Task: estimate the r2SCAN+rVV10 result for the (100) facet of HgCd2S3 (Cmc21, no. 36) (HgS-terminated, with CdS beneath, from the bulk band edges).
Answer: electron affinity (EA) 4.60 eV

Q: What does HSE06 give for the (102) facet of chalcopyrite AgGaS2 (S-terminated, with Ag2Ga2S2 beneath, from the bulk band edges)?
A: The electron affinity (EA) is 4.28 eV.

Q: What does HSE06 give for the (100) facet of Ba2TaO3N (Cmcm, no. 63) (BaO-terminated, with TaON beneath, from the bulk band edges)?
A: The electron affinity (EA) is 0.71 eV.

Q: What does HSE06 give for the (01-12) facet of ternary skutterudite Rh2Ge3Se3 (Ge-terminated, with Ge2Se2 beneath, from the bulk band edges)?
A: The electron affinity (EA) is 3.69 eV.

Q: What does r2SCAN+rVV10 give for the (010) facet of Ca4BiNTe (Cmcm, no. 63) (terminated by 2 Ca, with BiTe beneath, from the bulk band edges)?
A: The electron affinity (EA) is 2.78 eV.

Task: estimate the HSE06 result for the (010) facet of MgSiAsP (Cc, no. 9) (P-terminated, with Si beneath, from the bulk band edges).
Answer: electron affinity (EA) 3.86 eV

Task: estimate the HSE06 result for the (010) facet of IrF4 (Fdd2, no. 43) (terminated by a half-occupied layer of F, with a half-occupied layer of F and Ir beneath, from the bulk band edges).
Answer: electron affinity (EA) 7.46 eV

Task: estimate the r²SCAN result for the (210) facet of rock-salt ZnO (ZnO-terminated, with ZnO beneath, from the bulk band edges).
Answer: electron affinity (EA) 3.83 eV
Measurements on ZnO (P63mc) find an electron affinity of 4.5 eV.

Task: estimate the r²SCAN result for the (10-11) facet of BiF3 (P-3c1, no. 165) (F-terminated, with a half-occupied layer of F, a half-occupied layer of F and Bi beneath, from the bulk band edges).
Answer: electron affinity (EA) 2.62 eV

Task: estimate the HSE06 result for the (100) facet of NaCl-type CaSe (CaSe-terminated, with CaSe beneath, from the bulk band edges).
Answer: electron affinity (EA) 2.20 eV
When CaSe (Fm-3m) is measured, the electron affinity is 2.32 eV (temperature dependence of conductivity and thermionic emission).

Task: estimate the r2SCAN+U result for the (10-1) facet of Rb4Fe2O5 (C2/c, no. 15) (Rb-terminated, with a half-occupied layer of O and Rb2Fe2O3 beneath, from the bulk band edges).
Answer: electron affinity (EA) 0.46 eV

Task: estimate the r2SCAN+rVV10 result for the (100) facet of Tl6SCl4 (P4/mnc, no. 128) (terminated by Tl (out of TlCl2), with 2 Cl (out of TlCl2) and Tl beneath, from the bulk band edges).
Answer: electron affinity (EA) 2.93 eV